DFT results

formula, symmetry, system, experiment, method, remark, result
Pb6SeTe5, P-3m1, -1% uniaxial strain along [11-20], -, GGA-PBEsol, -, calculated Eg^dir 0.558 eV
manganese monosulfide, P63/mmc, on the lattice of MnSe, "unstrained MnS (Fm-3m): ordered moment 4.54 μB (powder, for Mn, 4.2 K, neutron diffraction)", PW91, -, mean density of states in a window of roughly ±0.2 eV centred on EF 0.577 states/eV per atom; mean Fermi velocity ⟨vF⟩ 3.823 10⁵ m/s; electron spin polarization in an energy window around EF 37.47 %; maximum site-projected spin moment 4.437 μ_B
ordered Zr0.5Ti0.5O2, Pc, -, Zr0.5Ti0.5O2 (Pbcn): static permittivity 42, GGA-PBE, -, static relative permittivity 29.0
Pb2Sb2O5, P-3m1, -, -, rVV10, -, atomic volume 17.1 Å3/atom
Ca4CI4, I4/mmm, -, -, r²SCAN, -, calculated Eg^dir 0.420 eV
CuBiH4, Cmmm, -, -, LDA, -, atomic volume 10.6 Å3/atom
ordered Ge0.5Si0.5O2, Pmn21, -, -, GGA-PBEsol, -, atomic volume 8.6 Å3/atom
SrAl2ZrO6, R32, at 8 GPa, -, GGA-PBEsol, -, atomic volume 9.7 Å3/atom
MnVSb2Br2, Pm, -, -, SevenNet-0 (machine-learned potential), doubtful: it relaxed to a cell whose proportions differ from the given one's by over 8%; without LO-TO splitting, highest Γ-point phonon frequency 244 cm^-1
RuRh, P2/m, -, -, GGA-PBE, -, density of states at the Fermi energy 1.091 states/eV per atom
KNbSe3, R3m, -, -, GGA-PBE, -, atomic volume 28.2 Å3/atom
ZrMoN2, P-6m2, -, -, PET-MAD-S 1.6 (machine-learned potential), -, lowest zone-center optical phonon frequency (negative if imaginary) 173.4 cm^-1
Cd3SSe2, Cm, -, -, vdW-DF-C09, -, electron band mass 0.08 m_e
K3Sb2Cl9, P321, -3% biaxial strain in the (0001) plane, -, HSE06@PBE, -, calculated Eg^dir 3.325 eV
Ru2Pt, P-3m1, -, -, GGA-PBE, doubtful, free-carrier plasma energy in the c direction 6.009 eV
NbW3Se5Te3, Cm, "+3% biaxial strain in the (100) plane, other dimensions held", -, rev-vdW-DF2, -, E(ε) − E(0) 22.76 meV per atom; average of the two in-plane principal stresses (tension taken as positive) 4.913 GPa
BaSrZr2O6, Fm-3m, -, -, MACE-MPA-0+D3(BJ) (machine-learned potential), without LO-TO splitting, highest Γ-point phonon frequency 801 cm^-1
RuNi, Pm-3m, -, -, RPBE, doubtful: it includes the strain energy of another functional's geometry, formation enthalpy 0.27 eV per atom
BaSb2, P21/m, -, -, GGA-PBEsol, doubtful, mean density of states in a window of roughly ±0.2 eV centred on EF 0.129 states/eV per atom
VSnSe4, P-3m1, -, -, LDA, -, mean density of states in a window of roughly ±0.2 eV centred on EF 0.465 states/eV per atom; electron spin polarization in an energy window around EF 68.65 %; maximum site-projected spin moment 1.204 μ_B
PbGe, I-4m2, -, -, GGA-PBE, -, atomic volume 26.2 Å3/atom
Ti3Ag, Pm-3m, +2% biaxial strain in the (001) plane, -, r²SCAN, doubtful, mean density of states in a window of roughly ±0.2 eV centred on EF 1.257 states/eV per atom; mean Fermi velocity ⟨vF⟩ 1.987 10⁵ m/s; electron spin polarization in an energy window around EF -4.17 %; maximum site-projected spin moment 0.693 μ_B
RbPbI2Br, P4/mmm, at 1.5 GPa, -, GW (G₀W₀@PBE), -, calculated energy band gap 1.82 eV
TaRuNiCo, Pmmm, -, -, PET-OMat-S (machine-learned potential), -, lowest zone-center optical phonon frequency (negative if imaginary) 138.8 cm^-1